Ba3P2S8 (barium orthothiophosphate) (space group No. 166) / DFT-PBEsol / elastic tensor component C33 76.74 GPa / elastic tensor component C44 13.95 GPa / Poisson's ratio (Voigt–Reuss–Hill average) 0.295 / longitudinal wave velocity of the polycrystalline aggregate 4.246 km s⁻¹ / transverse acoustic velocity v_T in polycrystalline form 2.290 km s⁻¹ / θ_D from the mean sound velocity 262.5 K
In2Si2O7 (indium disilicate) (space group No. 12), uniaxially strained by -1.6% along [010] / PET-OMAD-S (machine-learned potential) / volume per atom 12.0 Å^3/atom; vs expt.: unstrained In2Si2O7 (C2/m): volume 11.89 Å³/atom (300 K, diffraction)
cubic barium zirconate (space group No. 221), sheared by +1.5% between the [110] and [001] axes / SG4 / elastic strain energy 0.868 meV per atom / shear stress 1.274 GPa
Fe3Co4Ge (space group No. 123), at 8 GPa / DFT-r2SCAN (remark: without LO-TO splitting) / maximum zone-center phonon frequency (no LO-TO splitting) 327 cm^-1
SnPbSi (space group No. 164) / SCAN+rVV10 / volume per atom 30.7 Å^3/atom
Ti2HfNi (space group No. 123) / DFT (LDA) / N(E) within ~0.2 eV of E_F 0.954 states/eV per atom / mean Fermi speed 2.721 10⁵ m/s
Ag2MgGeSe2Te2 (space group No. 5) / SevenNet-0 (machine-learned potential) / arithmetic mean of the Voigt and Reuss shear moduli 8.11 GPa / Hill-averaged Young's modulus 22.81 GPa / Poisson's ratio (Voigt–Reuss–Hill average) 0.405 / longitudinal wave velocity of the polycrystalline aggregate 3.169 km s⁻¹ / transverse acoustic velocity v_T in polycrystalline form 1.264 km s⁻¹ / θ_D from the mean sound velocity 137.7 K
GaSbAs2 (space group R-3m) / DFT-r2SCAN / ab-plane ρ × λ 10.37 10⁻¹⁶ Ω m² / c-axis resistivity–mean free path product 9.558 10⁻¹⁶ Ω m²
Ca4OS3 (space group No. 31) / DFT-r2SCAN / lowest optical phonon frequency at Γ (imaginary shown as negative) 44.20 cm^-1 / mean electronic dielectric constant ε_∞ 3.664 / orientationally averaged refractive index in the long-wavelength limit 1.914
Mg2SSe (space group No. 122) / PET-OMAD-S (machine-learned potential) / elastic tensor component C44 21.26 GPa / Poisson's ratio (Voigt–Reuss–Hill average) 0.370 / longitudinal wave velocity of the polycrystalline aggregate 5.023 km s⁻¹ / transverse acoustic velocity v_T in polycrystalline form 2.283 km s⁻¹ / θ_D from the mean sound velocity 264.6 K
Sc2ZrAuCu2Al3 (space group No. 38) / PET-OMat-S (machine-learned potential) / E_f -0.52 eV atom⁻¹
TaMo2 (space group No. 63), fixed WMo2 cell / DFT-r2SCAN / N(E) within ~0.2 eV of E_F 0.472 states/eV per atom / polarization-averaged intraband plasma energy 7.529 eV / (ρλ)_avg over directions 7.588 10⁻¹⁶ Ω m²